1. MnSbS2Br (space group C2/m), spins alternating (001) planes: DFT-PBE atomic volume 23.8 Å^3/atom [experiment: MnSbS2Br (C2/m): volume 23.38 Å³/atom (diffraction)]
2. HfNb2N3 (space group P2/m), at 5 GPa: DFT (r2SCAN) atomic volume 10.8 Å^3/atom
3. ZrSi4C3Ge2 (space group P3m1): DFT (LDA) (remark: doubtful: it includes the strain energy of another functional's geometry) E_f 0.03 eV per atom
4. cesium chloride (space group P63/mmc): DFT-PBEsol theoretical VBM–CBM gap 4.58 eV [experiment: CsCl (Pm-3m): band gap 8.3 eV]
5. ordered In0.75Ga0.25N (space group Cm): DFT-PBE E_f 0.02 eV per atom
6. La2SbBi (space group R-3m): DFT-PBE (remark: doubtful: it includes the strain energy of another functional's geometry) E_f -1.17 eV per atom
7. PbTiBr6 (space group R3): PET-OMat-S+D3(BJ) (machine-learned potential) atomic volume 32.0 Å^3/atom
8. ScCoO3 (space group P4mm), at 3 GPa: WC DOS within ~0.2 eV of EF 0.470 states/eV per atom, maximum local spin moment 1.385 Bohr magnetons
9. CaMnS2 (space group I41/amd): DFT (r2SCAN) (remark: doubtful) directional harmonic mean hole mass ⟨1/mh*⟩⁻¹ 0.670 m_e
10. aluminum nitride, two-dimensional (2D) nanosheet: SCAN electron affinity (EA) 2.15 eV
11. CdSSe4 (space group Pmn21), -1.6% uniaxial strain along [100]: DFT (LDA) effective mass of electrons 0.29 m_e
12. TiPtSiP (space group P4/nmm): DFT (LDA) DOS within ~0.2 eV of EF 0.477 states/eV per atom